Computed values

formula; space group; case; theory; result; experimental value
barium iodide (BaI2); Pnma; -; DFT (PBE); volume 50.8 Å³/atom; -
Pa2SiSe; R-3m; -; r2SCAN meta-GGA; net magnetic moment 0.00 μB/atom; -
Li5TaO5; I-4; -; PBEsol, Reuss's bound at 300 K; Reuss bulk modulus at 300 K by PBEsol 83.9 GPa; -
AlRuO4; C2/m; -; r2SCAN+rVV10; "largest atomic moment 1.16 μB; magnetisation 0.00 T; lead of parallel spins over the best other order -38 meV per magnetic atom"; -
Hf2Zr3Ge3; P63/mcm; -; r2SCAN meta-GGA; calculated band gap 0.00 eV; -
NaLuHgF6; P-3; -; PBE0; calculated band gap 6.13 eV; -
(H2O2)(Cl2)2; C2; -; r2SCAN+D4; formation energy -0.33 eV/atom; -
Pb2FeTaO6; Amm2; -; r2SCAN+U; "largest atomic moment 3.88 μB; magnetisation 0.00 T; lead of parallel spins over the best other order -251 meV per magnetic atom"; Pb2FeTaO6 (alloy, R3m): ordered moment = 3.08 μB (for Fe, 10 K, neutron powder diffraction)
Li3SiB2C2; P3m1; -; r2SCAN meta-GGA; "shear modulus 87 GPa; Young's modulus 211 GPa"; -
lead bismuth oxyiodide (PbBiO2I); P4/mmm; temperature: 300, doping: 20; a constant relaxation time in r2SCAN with spin-orbit coupling; "Seebeck coefficient with 10²⁰ electrons per cm³ at 300 K from the bands alone -47 μV/K; Seebeck coefficient with 10²⁰ holes per cm³ at 300 K from the bands alone 213 μV/K"; -
CuZnMnVSe4; I-4; -; r2SCAN+rVV10; volume 22.7 Å³/atom; -
Li2TiS2; P-3m1; double counting: following, kelvin: 600; PBEsol+DMFT at 600 K, paramagnetic; "gap of the paramagnet by DMFT 0.3 eV; paramagnet's largest lasting local moment along one axis by DMFT 1.9 μB; largest instantaneous local moment along one axis by DMFT 2.08 μB"; -
filled skutterudite Fe4TlSb12; -; j: 0.41, double counting: fixed, kelvin: 600; PBEsol+DMFT at 600 K with J = 0.41 eV and a fixed double counting, paramagnetic; "paramagnet's gap by DMFT 0.0 eV; mass enhancement by DMFT 1.6; electronic heat capacity coefficient γ by DMFT, per formula unit 138.4 mJ/(mol K²); paramagnet's largest lasting local moment along one axis by DMFT 0.6 μB; largest instantaneous local moment along one axis by DMFT 1.62 μB"; -
SrCa2Hf3N6; C2/m; -; r2SCAN meta-GGA; formation energy -1.73 eV/atom; -
strontium bromide iodide (SrIBr); Pnma; -; r2SCAN+rVV10; volume 37.8 Å³/atom; -
lithium metaborate dihydrate (LiH4BO4); I-4; -; HSE06 hybrid DFT; calculated band gap 7.09 eV; -
Pa2O4S; R-3m; -; r2SCAN+rVV10; "density 8.13 g/cm³; energy above competing phases 30 meV/atom; cohesive energy 7.46 eV/atom"; -
Mn2Co3NiSi2; Pn-3m; -; r2SCAN meta-GGA; formation energy -0.49 eV/atom; -
AgI2; R-3m; -; DFT (PBE); formation energy -0.12 eV/atom; -
cubic perovskite RbFeF3; -; -; r2SCAN meta-GGA; volume 14.4 Å³/atom; -
α-bismuth niobate; -; -; r2SCAN meta-GGA; "density 7.24 g/cm³; energy above competing phases -38 meV/atom; cohesive energy 5.65 eV/atom"; BiNbO4 (phase not stated): density = 7.297 g/cm³ (from XRD lattice parameters)
La3Mn2NbO9; P-3m1; -; r2SCAN+U; volume 13.4 Å³/atom; -
Cr2(BO3)F3; P2/c; -; r2SCAN+U; "largest atomic moment 2.43 μB; magnetisation 0.41 T; lead of parallel spins over the best other order -2 meV per magnetic atom"; -
YCuOS; P4/nmm; -; HSE06 hybrid DFT; calculated band gap 2.72 eV; -
CaCr4Al8; I4/mmm; -; r2SCAN meta-GGA; volume 16.6 Å³/atom; -
KCu2F6; Ima2; -; r2SCAN meta-GGA; volume 14.4 Å³/atom; -
Mn2FeCl6; Pnnm; element: Mn; r2SCAN+U (U by linear response); band gap by r2SCAN with its own U alone 4.83 eV; -
MgBeH4; I-4; -; r2SCANh; volume 11.1 Å³/atom; -
Na3NbSe4; Pmn21; -; DFT (PBE); volume 29.3 Å³/atom; -
RbAgF3; I4/mcm; -; r2SCAN meta-GGA; "shear modulus 17 GPa; Young's modulus 46 GPa"; -
PbSn(BO3)2; R-3; -; r2SCAN meta-GGA; "density 6.08 g/cm³; energy above competing phases -2 meV/atom; cohesive energy 5.70 eV/atom"; -
LaTeI; Pnma; -; HSE06 hybrid DFT; calculated band gap 2.18 eV; -